Simulation summary

hybrid DFT (HSE06) run on Sc2HfN3 (space group P-3m1), neutral Hf vacancy, 24-atom cell finished: average DOS within approximately ±0.4 eV of the Fermi level = 0.010 states/eV per atom
DFT-PBEsol run on orthorhombic HfIrRhNi (space group Pmmm), neutral Rh-on-Ni antisite, 32-atom host supercell finished: average DOS within approximately ±0.4 eV of the Fermi level = 0.838 states/eV per atom
DFT (r2SCAN) run on monoclinic GeSi5C5Sn (space group Pm), Sn-site Bi, substitution level 1/4 finished: average DOS within approximately ±0.4 eV of the Fermi level = 0.104 states/eV per atom
optB88-vdW run on cubic Cs2AgIrCl6(110) surface (space group Fm-3m), film 14.2 angstroms in thickness finished: calculated VBM–CBM gap = 0.21 eV
hybrid DFT (HSE06) run on monoclinic Mg3Zn3S4Se2 (space group Cm), neutral Zn-site vacancy (site 2 of 3), 36-atom host supercell finished: average outward relaxation of the first-neighbor shell around the defect = -0.225 Å, max. displacement of host atoms = 1.079 Å
optB88-vdW run on monoclinic ordered NbMo3.5W2.5 (space group Pm) finished: average DOS within approximately ±0.4 eV of the Fermi level = 0.523 states/eV per atom
hybrid DFT (HSE06) run on hexagonal WRh3(10-11) surface (space group P63/mmc), film 9.6 angstroms in thickness finished: calculated VBM–CBM gap = 0.00 eV
v2-sregTM run on tetragonal Zr2PbO2 (space group I4/mmm) finished: average DOS within approximately ±0.4 eV of the Fermi level = 0.453 states/eV per atom
DFT-PBEsol run on Mg5Cu4Zn (space group P4/mmm) finished: bulk modulus B0 = 72 GPa
mBEEF run on cubic PuRu (space group Pm-3m) (remark: doubtful: it includes the strain energy of another functional's geometry) finished: E_form = -0.31 eV/atom
r²SCAN+SOC run on Zn2SSe (space group Cm), P substituting for S (site 1 of 3), 1 in 9 (remark: doubtful: it includes the strain energy of another functional's geometry) finished: energy of substitution = 2.46 eV
DFT (r2SCAN) run on trigonal In4N2PAs (space group P3m1), neutral N-on-P antisite, 32-atom host supercell finished: average outward relaxation of the first-neighbor shell around the defect = -0.265 Å, max. displacement of host atoms = 0.490 Å
DFT (LDA) run on tetragonal Zr4AlAs (space group P4/mcc), neutral As-site vacancy, 24-atom host supercell finished: average DOS within approximately ±0.4 eV of the Fermi level = 0.870 states/eV per atom
r²SCAN+rVV10 run on 2H-WSe2 (space group P63/mmc), W-site Cr, substitution level 1/8 finished: a-axis lattice constant = 3.291 Å, c = 13.11 Å, doped-site bond distance d_avg, averaged over the 6 nearest neighbours = 2.457 Å, lattice volume change on a per-atom basis = -0.880 %
r²SCAN+D3(BJ) run on trigonal Hf3Sn2S7Se3 (space group P3m1), Se-site As (site 3 of 3), substitution level 1/9 finished: a-axis lattice constant = 3.679 Å, c = 30.22 Å, doped-site bond distance d_avg, averaged over the 3 nearest neighbours = 2.691 Å, lattice volume change on a per-atom basis = -0.100 %
PET-MAD-S 1.6 (machine-learned potential) run on hexagonal LaAuGe (space group P-6m2) finished: atomic volume = 23.8 Å^3/atom; vs experimental value: LaAuGe (P63mc): volume = 23.45 Å³/atom (diffraction)
MS-B86bl run on Pd2PtGe2 (space group Cmc21), (010) surface, 13.6 Å film finished: average DOS within approximately ±0.2 eV of the Fermi level = 0.259 states/eV per atom
rVV10 run on triclinic MnAs2F12 (space group P-1), two-dimensional structure, number of layers: 1 finished: cleavage energy = 0.23 J m-2
optB88-vdW run on tetragonal IrRh2(001) surface (space group I41/amd), film 17.1 angstroms in thickness finished: average DOS within approximately ±0.2 eV of the Fermi level = 1.360 states/eV per atom
hybrid DFT (HSE06) run on tetragonal Cd2OSe (space group I-42d) finished: calculated VBM–CBM gap = 0.83 eV
TPSS run on tetragonal ordered MgS0.5Te0.5(110) surface (space group I-42d), film 6.4 angstroms in thickness finished: VBM depth below vacuum = 5.67 eV
DFT (LDA) run on orthorhombic InNiO3(001) surface (space group Pnma), film 5.1 angstroms in thickness finished: net magnetic moment μ = 0.20 μB per atom
rev-vdW-DF2 run on CaNbRh2, slab model of the (110) surface, slab thickness of about 9 Å, indexed in the ordered cell, Ca atoms nearest the surface replaced with Li finished: work function φ = 4.22 eV
DFT (r2SCAN) run on orthorhombic SnSi5 (space group Cmc21) finished: a-axis lattice constant = 3.943 Å, b = 11.21 Å, c = 12.87 Å